{"formula": "tetragonal WO3", "sg": "P4/nmm", "xc": "GW (G0W0@PBE)", "calculated band gap Eg [eV]": 1.12, "expt.": "WO3 (P21/c): band gap 2.6 eV (bulk)"}
{"formula": "GaAl2Sb2As", "sg": "Cm", "xc": "PBE0@PBE", "calculated smallest direct gap [eV]": 1.542}
{"formula": "ordered Cd0.5Zn0.5S", "sg": "P3m1", "case": "(0001) in-plane biaxial strain of -1.2%", "xc": "PBE", "relative change in the (0001) interplanar spacing [%]": 0.828}
{"formula": "PtPd4NiSi3", "sg": "Pm", "xc": "WC", "density of states N(E) averaged over approximately EF ± 0.2 eV [states/eV per atom]": 0.244}
{"formula": "ordered Sn0.2Si0.8C", "sg": "R3m", "xc": "PBEsol", "enthalpy of formation [eV atom⁻¹]": 0.04}
{"formula": "WMoSe4", "sg": "P-6m2", "xc": "TPSS", "calculated smallest direct gap [eV]": 1.332, "expt.": "WMoSe4 (alloy, P63/mmc): smallest direct gap 1.6 eV (80 K, reflectance)"}
{"formula": "MnIrSi", "sg": "Pnma", "xc": "PBE", "enthalpy of formation [eV atom⁻¹]": -0.53}
{"formula": "CrTaC2", "sg": "P4/mmm", "xc": "PBEsol", "enthalpy of formation [eV atom⁻¹]": -0.20}
{"formula": "ordered AlP0.5As0.5", "sg": "Cm", "case": "ε_[100] = +0.5%, uniaxial", "xc": "MACE-MPA-0+D3(BJ) (machine-learned potential)", "strain energy Es [meV/atom]": 0.224, "axial stress under uniaxial loading (tensile positive) [GPa]": 0.668}
{"formula": "LiNbO3", "sg": "Pna2_1", "xc": "r2SCAN", "remark": "doubtful: it includes the strain energy of another functional's geometry", "energy relative to the Pm-3m phase [meV/atom]": -165.2}
{"formula": "SnSi2Ge3", "sg": "I-4m2", "case": "(001) in-plane biaxial strain of +0.75%", "xc": "PBEsol", "relative change in the (001) interplanar spacing [%]": -0.611}
{"formula": "Sc2GeSb2Se7", "sg": "P-3m1", "xc": "vdW-DF-C09", "electron band mass [m₀]": 0.31}
{"formula": "TiSi5C6", "sg": "P3m1", "xc": "PBEsol", "reciprocal of the direction-averaged inverse hole effective mass [m₀]": 0.794}
{"formula": "Ge2Sb2S5", "sg": "P-3m1", "xc": "rev-vdW-DF2", "atomic volume [A^3/atom]": 22.3}
{"formula": "Si3CGe2", "sg": "P3m1", "case": "+2.25% (0001) biaxial strain, out-of-plane dimension fixed", "xc": "GFN1-xTB (tight binding)", "calculated band gap Eg [eV]": 0.00}
{"formula": "InGaPSb", "sg": "R3m", "xc": "PW91", "density of states N(E) averaged over approximately EF ± 0.2 eV [states/eV per atom]": 0.159, "average Fermi velocity [10⁵ m/s]": 3.623}